formula & space group & case & functional & remark & result & experiment \\
\hline
K2HgSnTe4 & I-42m & - & GGA-PBEsol & - & shear modulus (Hill average) 9.60 GPa; Young's modulus (Hill average) 24.62 GPa; elastic constant C11 31.51 GPa; elastic constant C12 13.53 GPa; elastic constant C13 9.19 GPa & - \\
GeSi3O8 & Pmmm & - & rev-vdW-DF2 & - & computed band gap 4.2 eV & - \\
Ba2ZnPb & Fm-3m & - & r²SCAN & without LO-TO splitting & top optical phonon 83 cm-1 & - \\
Hg3Sb2BrCl & P1 & - & r²SCAN0 & - & computed band gap 1.3 eV & - \\
RuRhAl & Cmcm & - & HSE & - & energy of formation -0.4 eV/atom & - \\
MgPd2Ga & Fm-3m & - & r²SCAN & - & elastic constant C44 71.55 GPa; Poisson's ratio (Hill average) 0.390 & - \\
Nb2NiAl3 & R-3m & - & HSE & without LO-TO splitting & top optical phonon 538 cm-1 & - \\
HfO2 & P42/nmc & [001], [110] shear strain component = +5.4% & GGA-PBEsol & without LO-TO splitting & top optical phonon 668 cm-1 & unstrained HfO2 (P21/c): highest zone-centre phonon 773 cm⁻¹ (Raman scattering) \\
2H-BaNiO3 & - & under uniaxial strain of -1% in the [0001] direction & r²SCAN+rVV10 & - & energy relative to the unstrained cell 1.126 meV/atom; uniaxial stress, positive in tension -2.782 GPa & - \\
Pd2CdZn6 & P-62m & - & MACE-MPA-0 (machine-learned potential) & - & lowest optical phonon at the zone centre (negative if imaginary) 27.97 cm⁻¹ & - \\
TiVGe & I4/mmm & - & SevenNet-0 (machine-learned potential) & - & shear modulus (Hill average) 30.99 GPa; Young's modulus (Hill average) 86.40 GPa; energy relative to the P4/nmm structure 13.03 meV/atom; Poisson's ratio (Hill average) 0.394 & - \\
ZnTa3B8 & P6/mmm & - & rev-vdW-DF2 & doubtful: it includes the strain energy of another functional's geometry & energy of formation -0.4 eV/atom & - \\
RuCoNiAl3 & P3m1 & - & r²SCAN & - & energy of formation -0.7 eV/atom & - \\
LuAlNb2O8 & Cm & - & SevenNet-l3i5 (machine-learned potential) & - & shear modulus (Hill average) 45.47 GPa; Young's modulus (Hill average) 123.9 GPa; Poisson's ratio (Hill average) 0.362; longitudinal speed of sound in a polycrystal 6.374 km/s; transverse speed of sound in a polycrystal 2.960 km/s; elastic Debye temperature 414.2 K & - \\
RbLaTl2I6 & R3 & - & MS1 & - & hole mass (harmonic mean over directions) 1.019 m_e & - \\
Ba2Zn2SiGe & P-6m2 & - & GGA-PBEsol & - & resistivity times mean free path, ρλ (in the basal plane) 36.10 10⁻¹⁶ Ω m²; resistivity times mean free path, ρλ (along c) 97.99 10⁻¹⁶ Ω m²; Poisson's ratio (Hill average) 0.226; longitudinal speed of sound in a polycrystal 4.097 km/s; transverse speed of sound in a polycrystal 2.437 km/s; elastic Debye temperature 270.3 K & - \\
Zn4Sn2TeSe5 & C2/m & - & HSE & - & computed band gap 0.0 eV & - \\
Ta2NbV3 & R-3m & - & r²SCAN-L & - & density of states within about 0.4 eV of the Fermi level 1.184 states/eV per atom; energy of mixing from TaV2 and TaNb2 in the Fd-3m structure 16.89 meV/atom & - \\
SnPbGe2 & Pmc21 & under biaxial strain of -0.8% in the (001) plane & GGA-PBEsol & - & density of states within about 0.2 eV of the Fermi level 0.103 states/eV per atom; energy relative to the unstrained cell 1.289 meV/atom; mean in-plane stress, positive in tension -0.871 GPa & - \\
Y2Zr2Ag & I4/mmm & - & GGA-PBEsol & - & lowest optical phonon at the zone centre (negative if imaginary) 76.78 cm⁻¹ & - \\
CuBS2 & I-42d & - & r²SCAN & doubtful: it includes the strain energy of another functional's geometry & energy of formation -0.5 eV/atom & - \\
SnPtS3Se & C2/m & - & r²SCAN & - & energy of formation -0.5 eV/atom & - \\
PtMnSe4 & P2/m & - & HSE & not the ground state & net moment 0.5 μB/atom & - \\
ZrNbAlC & P-6m2 & - & PBEsol+DMFT & - & largest lasting moment of a d shell in the paramagnet 0.037 μB; largest instantaneous moment of a d shell 1.694 μB; mass enhancement of the quasiparticles 1.029 & - \\